DFT results

Task: estimate the rev-vdW-DF2 result for WPF [P-6m2].
Answer: volume 15.0 Å³ per atom

Q: What does PET-OMat-S (machine-learned potential) give for AgIn [P4/mmm]?
A: The volume is 21.0 Å³ per atom.

Q: What does PET-OMat-S (machine-learned potential) give for B2NSb [R3m]?
A: The volume is 12.2 Å³ per atom.

Q: What does PET-OMAD-S (machine-learned potential) give for NbAl [Cmmm]?
A: The volume is 16.4 Å³ per atom.

Task: estimate the PBE result for ordered Si1.25Ge1.75P4 [P1].
Answer: volume 21.4 Å³ per atom

Q: What does PBEsol give for Hf2SnSiO8 [I-4m2] (under biaxial strain of +3% in the (100) plane)?
A: The volume is 12.3 Å³ per atom.

Q: What does MACE-MPA-0 (machine-learned potential) give for SnSi5C6 [Pm]?
A: The volume is 11.4 Å³ per atom.

In experiments on SiO2 (Fd-3m), the volume is 15.04 Å³/atom (diffraction).
Task: estimate the LDA result for beta-cristobalite SiO2 [Fd-3m].
Answer: volume 16.9 Å³ per atom

Task: estimate the LDA result for Tl3Mg [P63/mmc] (+3% uniaxial deformation along [11-20]).
Answer: volume 25.2 Å³ per atom

Q: What does LDA give for TiPtPd2Si4 [Pm] (at 10 gigapascals)?
A: The volume is 13.6 Å³ per atom.

Q: What does PBE+D3(BJ) give for NbMoReWS8 [Pmm2] (under biaxial strain of +2% in the (010) plane)?
A: The volume is 17.9 Å³ per atom.

Q: What does rev-vdW-DF2 give for AuGaO2 [P4mm]?
A: The volume is 14.4 Å³ per atom.

Q: What does PET-MAD-S 1.6 (machine-learned potential) give for ZnSiPAs [R3m]?
A: The volume is 20.4 Å³ per atom.

Experiment gives KMgSb (P4/nmm) a volume of 31.65 Å³/atom (diffraction).
Q: What does PBE give for KMgSb [P4/nmm]?
A: The volume is 32.5 Å³ per atom.

Experimentally, ScN (Fm-3m) has a volume of 11.46 Å³/atom (diffraction).
Q: What does vdW-DF-cx give for cubic ScN?
A: The volume is 11.3 Å³ per atom.

Task: estimate the PET-OMat-S (machine-learned potential) result for WCrN [P4/nmm] (+2% uniaxial strain along [110]).
Answer: volume 10.9 Å³ per atom

Task: estimate the PBEsol result for BaSrTi2O6 [P4/mmm].
Answer: volume 12.2 Å³ per atom

Task: estimate the MACE-MPA-0 (machine-learned potential) result for NiZnGa4 [C2/m] (under biaxial strain of -1.5% in the (001) plane).
Answer: volume 16.7 Å³ per atom

Task: estimate the LDA result for ordered Ta0.25Nb0.75N [P-6m2].
Answer: volume 10.3 Å³ per atom

Q: What does SevenNet-0 (machine-learned potential) give for TaMoCN [R3m]?
A: The volume is 10.9 Å³ per atom.

As measured, BaSb2O6 (P-31m) has a volume of 15.59 Å³/atom (294 K, diffraction).
Q: What does PBEsol give for BaSb2O6 [P-31m]?
A: The volume is 15.9 Å³ per atom.

Q: What does SCAN give for In5GaNAs5 [Cm]?
A: The volume is 24.8 Å³ per atom.

Task: estimate the EAM (force field) result for WPt [Pmma] (under biaxial strain of -2% in the (100) plane).
Answer: volume 16.4 Å³ per atom

Task: estimate the PBE result for CsCrP2Se7 [C2].
Answer: volume 31.8 Å³ per atom